Computed values

triclinic Cs₂Al₂O(AsO₄)₂ (P1̄)
functional: r²SCAN
volume: 17.7 Å3/atom
lab value: volume = 17.66 Å³/atom (295 K, diffraction)

triclinic Nd₂Co(SO₄)₂(TeO₃)₂ (P1̄)
functional: r2SCAN+U
volume: 14.5 Å3/atom

cubic antiperovskite Na₃OCl
functional: r²SCAN
volume: 17.8 Å3/atom
lab value: volume = 18.18 Å³/atom (diffraction)

hexagonal ScAl₃C₃ (P6₃/mmc)
functional: r²SCAN
volume: 11.6 Å3/atom
lab value: volume = 11.68 Å³/atom (diffraction)